DFT results

When the (111) surface of Cu2O (Pn-3m) (4.9 Å film) is calculated with r2SCAN meta-GGA, the conduction band minimum below the vacuum level is 4.28 eV. Experiment gives Cu2O (cuprite, Pn-3m) an electron affinity of 3.2 eV.

We ran DFT-LDA on a sheet of Si3GeC2O4 (C2) (1 layer) (remark: doubtful) and found that its conduction band minimum below the vacuum level is 4.79 eV.

We ran HSE06 hybrid DFT on the (11-20) surface of In2GaPAs2 (P3m1) (6.3 Å film) and found that its conduction band minimum below the vacuum level is 4.33 eV.

When the (10-10) surface of AgCl (P63mc) (3.6 Å film) is calculated with HSE06@PBE, the conduction band minimum below the vacuum level is 3.34 eV. Experimentally, AgCl (Fm-3m) has an electron affinity of 3 eV.

We ran HSE06 hybrid DFT on a film with its surfaces parallel to the (010) planes of strontium chloride SrCl₂ (about 13 Å thick, with F for the outermost Cl) and found that its conduction band minimum below the vacuum level is 1.18 eV.

When a (110) film of InSb (about 11 Å thick, with Bi for the outermost Sb) is calculated with PBE0@PBE, the conduction band minimum below the vacuum level is 3.10 eV.

When the (010) facet of Al₄P₂AsSb (Cm) (4.1 Å film) is calculated with PBE+D3(BJ), the conduction band minimum below the vacuum level is 3.49 eV.

We ran PBE+rVV10L on the (001) facet of NaCl-type TlBr (13.5 Å film) and found that its conduction band minimum below the vacuum level is 2.84 eV.

When an ultrathin sheet of PbSn₃S₂Se₂ is calculated with HSE06 hybrid DFT (remark: doubtful), the conduction band minimum below the vacuum level is 2.74 eV.

We ran revPBE on an ultrathin sheet of MoSSe (P-3m1) (3 layers) (remark: doubtful) and found that its conduction band minimum below the vacuum level is 3.69 eV.

We ran RPBE on the (010) facet of copper indium aluminum oxide Cu₂InAlO₄ (C2/m) (7.7 Å film) and found that its conduction band minimum below the vacuum level is 4.18 eV.

When the (010) facet of hafnium zirconium oxide HfZrO₄ (Cmmm) (10.4 Å film) is calculated with DFT (PBE), the conduction band minimum below the vacuum level is 4.05 eV.

When the (001) surface of rock-salt ZnO (Fm-3m) (6.4 Å film) is calculated with DFT (PBEsol), the conduction band minimum below the vacuum level is 4.38 eV. In experiments on ZnO (P63mc), the electron affinity is 4.17 eV.

We ran HSE06@PBE on the (010) surface of Ca4PAsI2 (C2/m) (4.4 Å film) and found that its conduction band minimum below the vacuum level is 2.25 eV.

We ran DFT (PBEsol) on the (11-20) facet of Cd₂SeTe (P3m1) (6.7 Å film) and found that its conduction band minimum below the vacuum level is 3.91 eV.

We ran PBE+D3(BJ) on an ultrathin sheet of CdI2-type SnSe₂ (4 layers) and found that its conduction band minimum below the vacuum level is 5.27 eV. In experiments on SnSe2 (P-3m1), the electron affinity is 5.18 eV (n-type).

When the (110) facet of lead telluride PbTe (Fm-3m) (18.1 Å film) is calculated with RPBE, the conduction band minimum below the vacuum level is 3.57 eV. Experiment gives PbTe (Fm-3m) an electron affinity of 4.6 eV.

We ran r²SCAN+rVV10 on the (110) surface of ScInN2 (P4/mmm) (4.5 Å film) and found that its conduction band minimum below the vacuum level is 3.61 eV.

We ran DFT (PBEsol) on the (001) surface of YNbO4 (P2/c) (5.3 Å film) and found that its conduction band minimum below the vacuum level is 3.17 eV.

When the (100) facet of β-Ga₂O₃ (6.0 Å film) is calculated with HSE06@PBE, the conduction band minimum below the vacuum level is 4.45 eV. Experiment gives it an electron affinity of 4 eV (single crystal, (100) face, photoemission spectroscopy).

When an ultrathin sheet of AsI₃ (P-31m) (1 layer) is calculated with HSE06+D3(BJ), the conduction band minimum below the vacuum level is 3.80 eV.

We ran r²SCAN+D3(BJ) on an ultrathin sheet of GaInSSe (P6₃mc) (1 layer) (remark: doubtful) and found that its conduction band minimum below the vacuum level is 4.31 eV.

When the (11-20) facet of cadmium zinc telluride CdZnTe₂ (R3m) (9.0 Å film) is calculated with r2SCAN meta-GGA, the conduction band minimum below the vacuum level is 3.62 eV.

We ran DFT (PBE) on the (100) facet of SnGeO₄ (Cmmm) (6.5 Å film) and found that its conduction band minimum below the vacuum level is 7.03 eV.

When the (110) facet of titanium tin selenide TiSnSe₄ (Imma) (5.2 Å film) is calculated with DFT (PBEsol), the conduction band minimum below the vacuum level is 5.14 eV.

When the (110) surface of CsCl-type CsH (Pm-3m) (8.2 Å film) is calculated with HSEsol, the conduction band minimum below the vacuum level is 0.76 eV.

When a sheet of Ge2Sc2Se5 (P-3m1) (1 layer) is calculated with r²SCAN+rVV10, the conduction band minimum below the vacuum level is 4.93 eV.

We ran HSE06@PBE on a sheet of Mo3Se2S4 (P1) (2 layers) (remark: doubtful) and found that its conduction band minimum below the vacuum level is 3.77 eV.

We ran DFT (PBEsol) on the (100) surface of O'3-NaNiO2 (C2/m) (5.0 Å film) and found that its conduction band minimum below the vacuum level is 6.20 eV.

When the (11-20) surface of CsInO2 (P63/mmc) (6.8 Å film) is calculated with DFT (PBEsol), the conduction band minimum below the vacuum level is 2.08 eV.

We ran DFT (PBEsol) on the (11-20) surface of Pb2SnSe3 (P-3m1) (4.3 Å film) and found that its conduction band minimum below the vacuum level is 3.37 eV.

When the (11-20) facet of barium mercury oxide BaHgO₂ (R-3m) (8.4 Å film) is calculated with PBE0@PBE, the conduction band minimum below the vacuum level is 1.49 eV.